Formula; Space group; System; Functional; Remark; Result; observed
MgCd₃S₂Te₂; P3m1; -; GGA-PBEsol; -; lowest optical phonon at the zone centre (negative if imaginary) 24.54 cm⁻¹; -
Mn₄Pd₄Ge; I4/mmm; -; PET-OMat-S (machine-learned potential); not the ground state; lowest optical phonon at the zone centre (negative if imaginary) 78.16 cm⁻¹; -
RbHgBiBr3Cl3; P1; -; LAK; doubtful: it includes the strain energy of another functional's geometry; energy of formation -1.22 eV/atom; -
ceria (ceric oxide); Fm3̄m; +0.8% uniaxial strain along [110]; LDA; -; calculated band gap 1.84 eV; unstrained CeO2 (fluorite, Fm-3m): band gap 3.2 eV (single crystal, UV-visible absorption)
CrSnO₂; P6₃/mmc; -; GGA-PBEsol; -; volume 13.1 Å³/atom; -
HfRhCuSn; F4̄3m; -; LDA; without LO-TO splitting; top optical phonon 170 cm-1; -
bronze-phase titanium(IV) oxide; -; +1% uniaxial strain along [001]; GGA-PBEsol; without LO-TO splitting; top optical phonon 829 cm-1; TiO2 (C2/m): highest zone-centre phonon 857 cm⁻¹ (nanostructure, Raman spectroscopy)
orthorhombic Li₂NiO₂; -; -; r²SCAN; -; "lattice constant a 2.763 Å; lattice constant b 3.765 Å; lattice constant c 8.846 Å; density 3.774 g/cm³; mean distance to the nearest neighbour 1.900 Å"; a = 2.779, b = 3.743, c = 9.026 Å (diffraction, on the paper's own axes)